When monoclinic In7N2P3As2 (space group Cm) (-1.5% biaxial strain in the (010) plane) is calculated with GFN1-xTB (tight binding), the volume is 23.1 Å³ per atom.
We ran DFT (PBE) on B1 titanium(II) oxide and found that its volume is 9.9 Å³ per atom. Measurements on it find a volume of 9.89 Å³/atom (diffraction).
When HfZr2TiN4 (space group C2/m) (-1% uniaxial strain along [001]) is calculated with r2SCAN meta-GGA, the volume is 11.3 Å³ per atom.
When SnGe5N8 (space group Pm) is calculated with PET-OMat-S (machine-learned potential), the volume is 13.4 Å³ per atom.
We ran PBE+D3(BJ) on trigonal HfTi4Se10 (space group P-3m1) (-2.4% biaxial strain in the (0001) plane) and found that its volume is 20.4 Å³ per atom.
When trigonal Ti2TaCu3 (space group P3m1) (at 15 GPa) is calculated with EAM (force field), the volume is 13.4 Å³ per atom.
We ran DFT (PBE) on Hf3P2S3 (space group P-62m) (-0.5% biaxial strain in the (0001) plane) and found that its volume is 19.4 Å³ per atom.
When monoclinic SbGa2AlN4 (space group Pm) is calculated with PET-OMAD-S (machine-learned potential), the volume is 12.4 Å³ per atom.
When AlB2N2P (space group Cm) is calculated with PBE+D3(BJ), the volume is 11.2 Å³ per atom.
When NaGdO2 (space group I41/amd) is calculated with PET-OMat-S (machine-learned potential), the volume is 14.5 Å³ per atom. Experimentally, NaGdO2 (I41/amd) has a volume of 14.28 Å³/atom (diffraction).
When gallium monophosphide is calculated with RPBE+D3, the volume is 21.1 Å³ per atom. In experiments on GaP (F-43m), the volume is 20.24 Å³/atom (diffraction).
When CoPd (space group R-3m) (at 3 GPa) is calculated with DFT (PBEsol), the volume is 12.6 Å³ per atom.